Calculated properties

Calculations on Pt<sub>5</sub>Pb [Cmmm, #65] with DFT-PBEsol yield a mean atomic volume of 16 Å³ per atom. With PET-MAD-S 1.6 (machine-learned potential), we obtain for Sr2GeN2F2 [P-3m1] a compression modulus of 63 GPa. With WC, we obtain for Sc3GaO [Pmmm] a near-Fermi-level density of states (DOS, window half-width ≈ 0.2 eV) of 0.538 states/eV per atom. Calculations on VRu<sub>2</sub>Zn [Fm-3m, #225] (pressure: 10 GPa) with HISS+SOC yield a lowest optical phonon frequency at Γ (imaginary shown as negative) of 195.9 cm-1. Calculations on MnGa [P2<sub>1</sub>3, #198] with DFT-HSE06 (remark: doubtful; without LO-TO splitting) yield a top zone-centre optical mode of 203 cm-1. With DFT-HSE06, we obtain for Ba<sub>2</sub>AuTlO<sub>4</sub> [P4/mmm, #123] (lattice fixed to that of Ba<sub>2</sub>AuInO<sub>4</sub>) (remark: doubtful) a calculated bandgap energy of 0.4 eV. Calculations on chalcopyrite CdSnAs<sub>2</sub> (+1% [110] uniaxial strain) with DFT-HSE06 yield a mean atomic volume of 28 Å³ per atom. With DFT-PBEsol, we obtain for NbMo<sub>2</sub>CrO<sub>6</sub> [R3, #146] (lattice fixed to that of VMo<sub>2</sub>CrO<sub>6</sub>) (remark: doubtful: two programs disagree under PBEsol) a maximum spin magnetic moment on a single atom of 0.444 Bohr magnetons. With DFT-r2SCAN, we obtain for Li<sub>2</sub>RhO<sub>2</sub>F [P-3m1, #164] a calculated bandgap energy of 2.1 eV. Calculations on RbLaIn<sub>2</sub>Cl<sub>6</sub> [R3, #146] (+0.8% (10-10) biaxial strain) with DFT-HSE06 yield a calculated bandgap energy of 4.4 eV. With DFT-r2SCAN, we obtain for BaPbMgO<sub>2</sub>Br<sub>2</sub> [Cm, #8] a formation energy of -2.2 eV atom⁻¹. With DFT-HSE06, we obtain for In2GaAlSb3As [P1] a formation energy of -0.3 eV atom⁻¹. With HSE06+D3(BJ), we obtain for CdSbO<sub>2</sub>F [P2<sub>1</sub>/m, #11] a calculated direct band gap of 3.261 eV and a hole conductivity effective mass (directional harmonic mean) of 0.812 mₑ. With MS-PBEl, we obtain for MnGaGe [P4/nmm] a net magnetization of 0.8 μB/atom. As measured, it has a saturation moment per atom of 0.5533 μB (4.2 K, saturation magnetization). With GAM, we obtain for Ca2LaNbO6 [R3] a calculated bandgap energy of 3.6 eV. Calculations on BaCaIrAgN [Imma] (+0.5% biaxial strain in the (001) plane) with DFT-HSE06 yield a mean atomic volume of 23 Å³ per atom. Calculations on ordered Hf<sub>0.5</sub>Ti<sub>0.5</sub>SiO<sub>4</sub> [C222, #21] (-2.25% [010] uniaxial strain) with DFT-HSE06 yield a calculated bandgap energy of 4.0 eV. With PBEsol on HSE06 bands+SOC, we obtain for wurtzite SiC a hole mobility parallel to the applied stress at 300 K of 126.3 cm²/Vs and a mean hole mobility transverse to the applied stress at 300 K of 148.3 cm²/Vs. In the lab, SiC (4-layer polytype, P63mc) shows a hole mobility of 120 cm²/(V s) (300 K, handbook's upper value for pure samples). Calculations on TiTaIr2 [Pm] with DFT-HSE06 yield a near-Fermi-level density of states (DOS, window half-width ≈ 0.2 eV) of 0.401 states/eV per atom and a ⟨v<sub>F</sub>⟩ of 4.670 10⁵ m/s. With DFT-r2SCAN, we obtain for NbAl<sub>2</sub> [P6/mmm, #191] an a-axis length of 4.461 Å, a lattice parameter c of 2.814 Å, a theoretical density of 5.029 g/cc, a mean nearest-neighbour distance of 2.655 Å and a mean separation ⟨d⟩ between niobium and its 14 closest neighbors of 2.917 Å. With DFT-r2SCAN, we obtain for MoGeO2 [R-3m] (-3% uniaxial strain along [11-20]) a lowest optical phonon frequency at Γ (imaginary shown as negative) of 80.42 cm-1. Calculations on Be2SnSiAs4 [I-4] with r2SCAN+rVV10 yield a hole conductivity effective mass (directional harmonic mean) of 0.203 mₑ. Calculations on Zr<sub>2</sub>AuZn [Cmmm, #65] with r2SCAN+rVV10 yield a mean atomic volume of 19 Å³ per atom. Calculations on Si3C [P3m1] with GAM yield a near-Fermi-level density of states (DOS, window half-width ≈ 0.2 eV) of 0.161 states/eV per atom, a ⟨v<sub>F</sub>⟩ of 4.505 10⁵ m/s, a ħω_p (directional average) of 2.424 eV, an ab-plane unscreened plasma frequency of 2.671 eV, a ħω_p,c of 1.832 eV and a ρ<sub>0λ</sub> averaged over transport directions of 40.08 10⁻¹⁶ Ω m². Calculations on CuNiZn2 [P4/mmm] with DFT-HSE06 (remark: without LO-TO splitting) yield a top zone-centre optical mode of 231 cm-1. With DFT-r2SCAN, we obtain for La<sub>2</sub>PdSi<sub>3</sub> [Pmm2, #25] (+3% biaxial (001) strain at constant perpendicular cell length) (remark: without LO-TO splitting) a top zone-centre optical mode of 371 cm-1. Calculations on LaCuSb [P63/mmc] with DFT-PBEsol (remark: without LO-TO splitting) yield a top zone-centre optical mode of 223 cm-1. With HISS, we obtain for Nb<sub>2</sub>Ir<sub>3</sub>Pt<sub>3</sub> [Fmmm, #69] a near-Fermi-level density of states (DOS, window half-width ≈ 0.4 eV) of 0.361 states/eV per atom, a Γ-point frequency of the computational cell's topmost phonon branch of 207.2 cm-1 and an energy relative to the composition-weighted average of NbIr<sub>3</sub> and NbPt<sub>3</sub> in their Pm-3m forms of 5.975 meV per atom. With DFT-HSE06, we obtain for LaAlTa<sub>2</sub>O<sub>8</sub> [P2/m, #10] a calculated direct band gap of 3.996 eV. Calculations on K<sub>2</sub>GaYO<sub>4</sub> [P2/m, #10] with DFT-HSE06 (remark: doubtful: two programs disagree under PBEsol) yield a lowest optical phonon frequency at Γ (imaginary shown as negative) of -51.57 cm-1. With PET-OMAD-S (machine-learned potential), we obtain for ZrSi [Fm-3m] a polycrystalline longitudinal elastic wave velocity v<sub>l</sub> of 5.751 km/s, a transverse sound velocity v<sub>t</sub> of the polycrystalline aggregate of 2.809 km/s and a θ<sub>D</sub>^el of 352.1 K. With DFT-PBEsol, we obtain for Sc5Al2N7 [R-3m] a lowest optical phonon frequency at Γ (imaginary shown as negative) of 92.50 cm-1, a mean κ<sub>lat</sub> (T = 300 K) of 21.08 W/(m K), a lattice contribution to the thermal conductivity normal to the c axis at 300 K of 21.53 W/(m K), a lattice thermal conductivity parallel to c (300 K) of 20.20 W/(m K) and a direction-averaged lattice contribution to the thermal conductivity at 300 K with every element isotopically pure of 21.09 W/(m K).